Q: What does r²SCAN give for YRu2GeSi [I4mm] (+2% biaxial strain in the (001) plane)?
A: The cell length a is 4.282 Å, the c is 9.528 Å, the density is 7.448 g/cm^3, the mean NN distance is 2.546 Å, the minimum distance from Si to its nearest neighbors is 2.370 Å and the longest Si bond length in the first coordination shell is 2.556 Å.

Q: What does rMS-RPBEl give for rhombohedral Al2O3 [#160] (+2.4% (10-10) biaxial strain)?
A: The volume per atom is 9.6 Å³/atom.
When unstrained Al2O3 (R-3c) is measured, the volume is 8.50 Å³/atom (diffraction).

Q: What does SevenNet-l3i5 (machine-learned potential) give for Ca2RuZn6 [P-3m1] (remark: without LO-TO splitting)?
A: The ω_max(Γ) is 211 cm^-1.

Q: What does OFR2 give for tetragonal ordered Mg0.25Cd0.5Hg0.25Se [#121] (-2.4% (001) biaxial strain)?
A: The volume per atom is 27.3 Å³/atom.